PET-MAD-S 1.6 (machine-learned potential) gives ScInN2 [P4/mmm] (-1% uniaxial strain along [100]) (remark: without LO-TO splitting) a top optical phonon of 512 cm-1.

Experimentally, Te (trigonal, P3121) at ambient pressure has a highest zone-centre phonon of 140 cm⁻¹ (300 K, Raman scattering). DFT (LDA) gives trigonal Te [P3₂21, no. 154] (at 0.5 gigapascals) (remark: without LO-TO splitting) a top optical phonon of 125 cm-1.

PET-OMAD-S (machine-learned potential) predicts that Cu₂Ir [P3̄m1, no. 164] (remark: without LO-TO splitting) has a top optical phonon of 245 cm-1.

PET-MAD-S 1.6 (machine-learned potential) gives Zr10AlGaPb6 [P-31m] (remark: without LO-TO splitting) a top optical phonon of 328 cm-1.